Computed values

| Crystal | Space group | System | Theory | Remark | Average volume per atom [Å^3/atom] | lab value |
|---|---|---|---|---|---|---|
| HgV2P4O14 | P-1 | (010) plane strained biaxially by -1% | AM05 | doubtful | 12 | unstrained HgV2P4O14 (P-1): volume = 12.29 Å³/atom (diffraction) |
| wurtzite LiF | - | - | PBEsol | - | 10 | LiF (Fm-3m): volume = 8.17 Å³/atom (diffraction) |
| CdCl2 | R-3m | -0.75% biaxial strain in the (0001) plane | LDA | - | 23 | unstrained CdCl2 (R-3m): volume = 24.94 Å³/atom (diffraction) |
| Cs2CuF4 | I4/mmm | pressurized to 2 GPa | MACE-MPA-0 (machine-learned potential) | - | 19 | - |
| LaNdBi2 | R-3m | -3% biaxial strain in the (0001) plane | PBE | - | 35 | - |
| YSc2In2N5 | Cmcm | - | PBEsol | - | 12 | - |
| W4S7Se | P3m1 | - | GFN1-xTB (tight binding) | - | 17 | - |
| Pd4Al3Pb | R3 | - | r2SCAN | - | 16 | - |
| rutile NbO2 | P42/mnm | pressurized to 4 GPa | WC | - | 12 | NbO2 (I41/a) at ambient pressure: volume = 11.68 Å³/atom (diffraction) |
| CdPbS2 | P4/mmm | pressurized to 6 GPa | PBEsol+D3(BJ) | - | 20 | - |
| Mg3P2 | P-3m1 | - | PET-MAD-S 1.6 (machine-learned potential) | - | 19 | Mg3P2 (Pn-3m): volume = 20.75 Å³/atom (diffraction) |
| Pb2TiNbO6 | P4/mmm | - | MACE-MPA-0 (machine-learned potential) | - | 13 | - |